Simulation summary

Crystal; Space group; System; Functional; Volume [Å³ per atom]; experiment
orthorhombic In2AlAsSb2; No. 44; -; DFT (r2SCAN); 30.8; -
monoclinic Al3P2As; No. 8; -; MACE-MPA-0 (machine-learned potential); 21.5; -
tetragonal BaMgIn3; No. 119; -0.5% biaxial strain in the (001) plane; vdW-DF-C09; 28.7; -
orthorhombic ordered KNa0.25Li0.75S0.5Se0.5; No. 42; -; vdW-DF-cx; 24.2; -
Na2MnI5Br; I4mm; -; PET-OMat-S (machine-learned potential); 42.0; -
tetragonal AgHfPd2; No. 123; -; DFT (r2SCAN); 16.9; -
monoclinic In2B3As4Sb; No. 8; -; DFT (r2SCAN); 19.6; -
Y2ZnAl; Immm; -; DFT (PBEsol); 22.4; -
AlW2C2; Immm; -; DFT (r2SCAN); 11.5; -
orthorhombic perovskite strontium zirconium oxide; No. 62; -1% biaxial strain in the (001) plane; PET-OMat-S (machine-learned potential); 14.0; unstrained SrZrO3 (Pnma): volume 13.79 Å³/atom (diffraction)
rhombohedral Pb3GeS4; No. 166; -; DFT (r2SCAN); 24.8; -
trigonal ordered Ba0.5Ca0.5AuAg; No. 164; -; DFT (r2SCAN); 25.7; -
tetragonal YPd5Sn; No. 123; -; DFT (r2SCAN); 18.0; -
cubic Cu6SnWSe8; No. 216; -; r2SCAN+SOC; 22.5; -
InAl2P2Sb; Imm2; -; DFT (PBEsol); 24.6; -
orthorhombic LuCoC2; No. 38; -; hybrid DFT (HSE06); 11.3; -
tetragonal TiGeO4; No. 119; -; DFT (PBEsol); 11.0; -
monoclinic RbKAuAs; No. 11; -; DFT (r2SCAN); 31.2; -
orthorhombic CuBiTe; No. 31; -; DFT (LDA); 24.4; -
MgCoSb; F-43m; -; PET-OMat-S (machine-learned potential); 18.5; -
tetragonal ordered FeAl0.5Ga0.5Ge; No. 99; -; DFT (PBEsol); 14.0; -
CuPt-ordered InAlP2; R3m; at 3 GPa; DFT (r2SCAN); 22.2; -
NaAlSi; P-6m2; -; rSCAN; 24.1; NaAlSi (P4/nmm): volume 21.03 Å³/atom (diffraction)
rhombohedral ordered In0.5Ga0.5P0.5Sb0.5; No. 160; -; r2SCAN+D3(BJ); 27.0; -